First-principles data

We ran DFT (r2SCAN) on Mg₂CuSb₂ in I-42d and found that its formation energy from the elements is -0.32 eV per atom.
When CsRu₂As₂(001) surface in I4/mmm is calculated with r2SCAN+rVV10, the surface energy γ is 0.49 J/m².
We ran PBE-D3 on SiO₂ in the CHA framework with NH at 1 bridging sites and found that its static relative permittivity is 2.95, its BE of H₂O is 47.6 kJ/mol and its density (calc.) is 1.49 g/cm^3.
When Pd₃Pb₄(0001) surface in P-3m1 is calculated with r2SCAN+rVV10, the work function Φ is 4.14 eV.
We ran DFT (PBEsol) on AlIn₃Sb₄ at a strain of −2% and found that its formation enthalpy from the binaries is 4.7 meV/atom.
We ran DFT (r2SCAN) on Ba₄Pd₁₁Cd₂ in C2/m and found that its volumetric mass density is 8.70 g/cm^3, its cohesive energy (E_coh) is 3.74 eV per atom and its electronic density of states at the Fermi level N(E_F) is 0.359 per eV per atom.
When Ba₃In₂O₅Cl₂ in I4/mmm is calculated with hybrid DFT (HSE06), the computed band gap E_g is 2.92 eV.
When Hg3O2Cl2 in P21/c is calculated with DFT (r2SCAN), the volume is 19.8 Å³/atom. As measured, Hg3O2Cl2 (P21/c) has a volume of 19.60 Å³/atom (diffraction).